DFT results

Hf₃Ti₃C₂N₄ [Cm], Zr_Ti center (next to 1 C and 5 N), on 1 of 9 sublattice sites
functional: r2SCAN meta-GGA
energy of substitution: -0.01 eV

CoNiSi₂ [Pmc2₁]
functional: DFT (PBEsol)
average volume per atom: 11.6 A^3/atom

In₃Ga₂AlP₆ [P3m1], Si_Ga center (site 1 of 2), on 1 of 6 sublattice sites
functional: DFT (PBE)
remark: doubtful
energy of substitution: 1.23 eV

ScInN₂ [P4/mmm]
functional: r2SCAN meta-GGA
remark: doubtful: it includes the strain energy of another functional's geometry
formation energy: -1.02 eV per atom

Zn₂PBr [R3m], 2D sheet, 2L
functional: PBE+D3(BJ)
remark: doubtful
ionization potential (IP): 4.11 eV

In₄GaP₅ [R3m]
functional: SevenNet-0+D3(BJ) (machine-learned potential)
elastic stiffness c44: 23.94 GPa

InScO₃(001) slab [C2/m], 19.7 Å thick
functional: MACE-MPA-0 (machine-learned potential)
E_surf: 0.76 J m⁻²

Co₂C(100) slab [Pnnm], 6.5 Å thick
functional: DFT (PBEsol)
density of states N(E) averaged over approximately E_F ± 0.2 eV: 0.999 states/eV per atom
spin polarization near the Fermi level: -51.69 %
largest single-site spin moment (m_max): 0.819 μ_B

Ni2Al5 [I4/mmm]
functional: DFT (PBEsol)
lattice parameter a: 2.819 Å
c-axis lattice parameter: 24.14 Å

HfNb₂CN₂(001) slab [Immm], 4.7 Å thick
functional: DFT (PBEsol)
E_surf: 2.56 J m⁻²

AgPS₃(010) slab [C2/m], 13.5 Å thick
functional: RPBE
ionization potential (IP): 5.12 eV

Hf₃ZrSe₈, 2D sheet
functional: rev-vdW-DF2
orientationally averaged effective hole mass (harmonic average): 0.180 mₑ

hexagonal InN(112̄0) slab, 7.1 Å thick
functional: MACE-MPA-0 (machine-learned potential)
E_surf: 1.29 J m⁻²

TaW₂MoSi₈ [P2/m], neutral Bᵢ center, 24-atom supercell
functional: r2SCAN meta-GGA
displacement d_max of the most displaced host atom: 0.261 Å

InGaO₃ [R32]
functional: RPBE
average volume per atom: 12.1 A^3/atom
experimental value: InGaO3 (P63/mmc): volume 11.42 Å³/atom (diffraction)

wilkmanite (Ni₃Se₄) [C2/m], (001)-oriented surface, 15.8 Å thick
functional: DFT (PBEsol)
density of states N(E) averaged over approximately E_F ± 0.2 eV: 0.641 states/eV per atom

PbSnTe₂ [R3̄m], neutral Sn_Te center, 28-atom supercell, referenced to the pure elements
functional: PET-OMat-S (machine-learned potential)
formation energy: 1.53 eV

Hf₃Ge₂(100) slab [P4/mbm], 10.6 Å thick
functional: DFT (PBEsol)
density of states N(E) averaged over approximately E_F ± 0.2 eV: 0.881 states/eV per atom

SiGe(112̄0) slab [P3̄m1], H-passivated thin film, t = 7.9 Å
functional: DFT-LDA
CBM depth below vacuum: 3.59 eV

K₂PtCl₄ [P4/mmm], Se_Cl center, on 1 of 16 sublattice sites
functional: r2SCAN meta-GGA
net magnetic moment of the simulation cell (spin only): 1 μ_B
largest single-site spin moment (m_max): 0.308 μ_B

CaF2-type NiSi₂
functional: DFT (PBE)
average volume per atom: 13.4 A^3/atom
experimental value: volume 13.17 Å³/atom (diffraction)

Pb₂SnSSe₂ [P3m1]
functional: LAK
computed minimum direct band gap: 0.686 eV

LuScAs₂ [P4/mmm]
functional: PET-MAD-S 1.6 (machine-learned potential)
average volume per atom: 21.6 A^3/atom

SnGe₃Si₈ [P3m1], neutral V_Ge center (site 2 of 3), 36-atom supercell
functional: DFT (PBEsol)
remark: doubtful
net magnetic moment of the simulation cell (spin only): 0.191 μ_B
largest single-site spin moment (m_max): 0.015 μ_B